With rSCAN, we obtain for WC (tungsten carbide) (space group P6_3mc, #186) a density of states within about 0.2 eV of the Fermi level of 0.410 states/eV per atom. Calculations on BiS2 (bismuth disulfide) (space group C2/m, #12) (+2% equibiaxial strain in (001)) with HSE06@PBE yield a theoretical smallest direct gap of 1.850 eV. With WC, we obtain for CoPdGe (cobalt palladium germanide) (space group P4/nmm, #129) (constrained to the TiPdGe lattice) a density of states within about 0.2 eV of the Fermi level of 1.072 states/eV per atom, a spin polarisation near the Fermi level of -71.80 % and a largest spin moment on one atom of 0.776 μB. Calculations on intermetallic MnFeCo3Ni3 (space group P-4m2, #115) with PBEsol yield a density of states within about 0.2 eV of the Fermi level of 1.154 states/eV per atom, a spin polarisation near the Fermi level of -0.83 % and a largest spin moment on one atom of 2.730 μB. Calculations on Zr5Se6Te4 (space group P3m1) with SevenNet-0 (machine-learned potential) (remark: doubtful: it includes the strain energy of another functional's geometry) yield a formation energy of -1.15 eV per atom. With PBE, we obtain for PbTiO3 (lead titanium oxide) (space group Pm-3m, #221) (constrained to the PbHfO3 lattice) a shear modulus (Hill average) of 54.75 GPa, a Young's modulus (Hill average) of 135.8 GPa, an elastic constant C11 of 130.4 GPa, an elastic constant C12 of 65.49 GPa and an elastic constant C44 of 77.68 GPa. When unstrained PbTiO3 (P4mm) is measured, the Young's modulus is 81 GPa (298 K). When unstrained PbTiO3 (cubic paraelectric, Pm-3m) is measured, the C11 is 234 GPa (783 K) and the C44 is 62 GPa (783 K). Calculations on WV3Si2Ge2 (space group Pm, #6) (strained +4.5% in shear between [010] and [100]) with LDA yield a density of states within about 0.2 eV of the Fermi level of 0.629 states/eV per atom. Calculations on RuNi2Si6 (ruthenium nickel silicide) (space group I4/mmm, #139) with RPBE yield a volume of 14.2 Å³ per atom. With PBE, we obtain for β-Sn3N4 (space group P63/m) (remark: doubtful: it includes the strain energy of another functional's geometry) an energy relative to the P31c structure of -1.71 meV/atom. Calculations on HfW2VSi4 (hafnium tungsten vanadium silicide) (space group Pm, #6) with PET-OMat-S (machine-learned potential) yield a shear modulus (Hill average) of 90.17 GPa, a Young's modulus (Hill average) of 233.1 GPa, a Poisson's ratio (Hill average) of 0.292, a longitudinal speed of sound in a polycrystal of 5.553 km/s, a transverse speed of sound in a polycrystal of 3.008 km/s and an elastic Debye temperature of 407.2 K. With CHGNet 0.3.0 (machine-learned potential), we obtain for intermetallic Zr2Ag (space group I4/mmm, #139) (P = 1.5 GPa) a volume of 21.0 Å³ per atom. Measurements on Zr2Ag (I4/mmm) at ambient pressure find a volume of 21.08 Å³/atom (diffraction). Calculations on AgCoO2 (silver cobalt oxide) (space group P4/mmm, #123) with BLYP (remark: not the ground state) yield a density of states within about 0.2 eV of the Fermi level of 1.232 states/eV per atom, a mean Fermi velocity of 1.894 10⁵ m/s, a spin polarisation near the Fermi level of -72.11 %, a largest spin moment on one atom of 2.622 μB and an energy relative to the R-3m structure of 498.2 meV/atom. Calculations on Nb4Te3 (niobium telluride) (space group R-3m, #166) with r2SCAN+rVV10 yield a density of states within about 0.2 eV of the Fermi level of 0.924 states/eV per atom. Calculations on MgZnSi2O6 (space group C2/c, #15) (strained +2.25% in shear between [100] and [010]) with r2SCAN yield a mean distance to the nearest neighbour of 1.695 Å, a shortest distance from Zn to its first shell of neighbours of 1.936 Å and a longest distance from Zn to its first shell of neighbours of 2.045 Å. With PBEsol, we obtain for chalcopyrite copper gallium selenide (space group I-42d, #122) (P = 4 GPa) a change in volume of -4.804 %. With HSE06@PBE, we obtain for SrSnBr4 (space group P4/nmm) a theoretical smallest direct gap of 3.658 eV. Calculations on a sheet of TiOBr with HSE06 (remark: doubtful: this k-mesh is coarse for a metal) yield a work function of 4.60 eV. With r2SCAN0, we obtain for Ce3ZrO8 (space group C2/c) a theoretical smallest direct gap of 4.723 eV. Calculations on Cd3Hg2S4Se (space group R3m) with PBE yield a formation energy of -0.43 eV per atom. With GFN1-xTB (tight binding), we obtain for GeSi2 (space group Cm, #8) (+2% strain applied along the [100] axis) an energy relative to the unstrained cell of 2.952 meV/atom and a uniaxial stress, positive in tension of 2.045 GPa. Calculations on HfO2 (space group P42/nmc) (+4.5% biaxial strain in the (001) plane) with rev-vdW-DF2 yield an electron effective mass of 0.72 electron masses. With HSE06, we obtain for ordered Hg0.5Cd0.5Se (space group P3m1, #156) (P = 4 GPa) a theoretical band gap of 0.34 eV. Calculations on Ti8N5 (titanium nitride) (space group P-4m2, #115) (-1.5% equibiaxial strain in (100)) with GFN1-xTB (tight binding) yield an energy relative to the unstrained cell of 3.090 meV/atom and a mean in-plane stress, positive in tension of -3.367 GPa. With PBE, we obtain for GaNbC2 (gallium niobium carbide) (space group P6_3mc, #186) a theoretical smallest direct gap of 0.996 eV.